DFT results

Calculations on CaLi₂As₂ in #164 with DFT (r2SCAN) yield a formation energy of -0.70 eV per atom.

With DFT (LDA), we obtain for 4H-Ag in #194 (-2.4% uniaxial deformation along [11-20]) a volume of 16.0 Å³ per atom. In the lab, unstrained Ag (P63/mmc) shows a volume of 18.04 Å³/atom (diffraction).

Calculations on SnGe₃ in #160 ((0001) biaxial strain, ε = +1.5%) with PET-OMAD-S (machine-learned potential) yield an energy relative to the unstrained cell of 3.963 meV/atom and a mean in-plane stress, positive in tension of 1.643 GPa.

Calculations on NaAsCO in #148 with DFT (PBEsol) yield a computed smallest direct gap of 1.562 eV.

With vdW-DF2, we obtain for PbCdSSe in #12 a volume of 27.9 Å³ per atom.

With r²SCAN-L, we obtain for Y₃TiN₄ in #65 (lattice fixed to that of Y₃ZrN₄) a density of states within about 0.2 eV of the Fermi level of 0.238 states/eV per atom.

Calculations on Cd₃Al₃Sb₃SO₂ in #8 with hybrid DFT (HSE06) yield a computed band gap of 0.00 eV.

Calculations on BaZn₂Ge₂ in #69 with SCAN yield a density of states within about 0.2 eV of the Fermi level of 0.200 states/eV per atom.

Calculations on La₂Co₄Sb₃As in #38 with SevenNet-0 (machine-learned potential) yield a transverse speed of sound in a polycrystal of 1.672 km/s and an elastic Debye temperature of 207.0 K.

Calculations on Sn₂GePb₂ in #166 with DFT (PBEsol) yield a bulk modulus of 39 GPa.

With HSE12, we obtain for L10 MnRh in P4/mmm (remark: without LO-TO splitting) a highest zone-center phonon frequency of 221 cm⁻¹.

Calculations on Mg3Zn2S3Se2 in R3m with DFT (r2SCAN) yield a volume of 22.8 Å³ per atom.

With DFT (PBEsol), we obtain for CdS in #160 (remark: doubtful) a static dielectric constant of 9.7. In the lab, CdS (P63mc) shows a static permittivity of 9.53 (300 K, for longitudinal acoustic mode).

Calculations on Ba₂AlTaO₆ in #225 with hybrid DFT (HSE06) (remark: doubtful) yield a hole mass (harmonic mean over directions) of 1.184 m_e.

With DFT (r2SCAN), we obtain for In2Ga2As3Sb in P3m1 a volume of 27.2 Å³ per atom.

With PBEsol+SOC, we obtain for L12 Fe₃Pt a net magnetic moment of 2.12 μB per atom. As measured, Fe3Pt (Pm-3m) has a saturation moment per atom of 2.15 μB.

Calculations on FePtF6 in R-3 (on the lattice of CuPtF6) with hybrid DFT (HSE06) yield a largest spin moment on one atom of 4.163 μB.

With HSE06+BSE, we obtain for LiIO₃ in #173 (pressurized to 2.5 GPa) a binding energy of the lowest direct exciton of 0.851 eV, an energy of the lowest bright exciton of 4.241 eV and a refractive index at 589 nm with excitons of 2.163. When LiIO3 (hexagonal, P63) at ambient pressure is measured, the refractive index is 1.883 (at 633 nm).

Calculations on SrBeSi₂As₄ in #82 with B1WC yield a computed band gap of 0.74 eV.

Calculations on Na₂GeCl₄ in #65 with RPA@r²SCAN yield a formation energy of -1.53 eV per atom.

With DFT (PBEsol), we obtain for HfTiNb8 in Cmmm (+1.5% biaxial strain in the (010) plane) (remark: without LO-TO splitting) a highest zone-center phonon frequency of 221 cm⁻¹.

Calculations on KNaHOCl in Pm with r²SCAN+D3(BJ) yield a mean electron effective mass of 0.46 electron masses.

Calculations on Na₂MgSiTe₄ in #121 with TASK yield a mean electron effective mass of 0.39 electron masses.

With DFT (PBEsol), we obtain for Ti2MoAlC2 in P3m1 a density of states within about 0.4 eV of the Fermi level of 0.370 states/eV per atom, a shear modulus (Hill average) of 140.5 GPa, a Young's modulus (Hill average) of 337.7 GPa, an elastic constant C11 of 382.8 GPa, an elastic constant C12 of 85.89 GPa and an elastic constant C13 of 110.4 GPa.

With hybrid DFT (HSE06), we obtain for InAsO₄ in #63 (lattice fixed to that of InVO₄) a computed band gap of 3.33 eV.

With DFT (r2SCAN), we obtain for Ga₃In₂P₄Sb in #44 (lattice fixed to that of Ga₃In₂As₄Sb) a mean distance to the nearest neighbour of 2.540 Å and a mean distance from the P site to its 4 nearest neighbours of 2.534 Å.

Calculations on MgPt2Ni in Cmmm (+4.5% shear strain between [010] and [100]) with hybrid DFT (HSE06) (remark: doubtful) yield an energy relative to the unstrained cell of 2.900 meV/atom and a shear stress of 5.244 GPa.

Calculations on V₅Al in #65 (pressurized to 5 GPa) with DFT (PBEsol) yield a density of states within about 0.2 eV of the Fermi level of 0.973 states/eV per atom.

With PET-OMat-S (machine-learned potential), we obtain for Pt₆MgAl in #225 a volume of 15.3 Å³ per atom.

Calculations on CuZn₃Te₄ in #215 ((110) biaxial strain, ε = -2%) with MACE-MPA-0 (machine-learned potential) yield a lowest optical phonon at the zone centre (negative if imaginary) of 46.07 cm⁻¹.

With HSE06+D3, we obtain for AuC₂N₃ in #63 (+2.4% (001) biaxial strain, out-of-plane dimension fixed) a computed band gap of 3.79 eV.

With hybrid DFT (HSE06), we obtain for LiSc₂BiO₆ in #146 (pressurized to 8 GPa) a computed smallest direct gap of 3.955 eV.